Crystal; Symmetry; Functional; Formation energy [eV per atom]; lab value
reedmergnerite (NaSi₃BO₈); -; PBE+D3; -2.7; -
LiInS2; Pna21; HSE06; -1.1; -
PbCl2-type ThS₂; Pnma, No. 62; LAK; -2.3; formation enthalpy = -149.3 kcal/mol (298 K, emf)
α-PdSn₂; -; LDA; -0.4; formation enthalpy = -150 kJ/mol (at 300 K, by direct drop calorimetry)
L12 FeNi₃; Pm3̄m, No. 221; r2SCAN0; -0.2; -
calciotantite (CaTa₄O₁₁); -; vdW-DF2; -3.3; -
TlAgSe₂; P3̄1m, No. 162; PBE; 0.1; -
CeCu₂Si₂; I4/mmm, No. 139; r2SCAN+D3; -0.6; -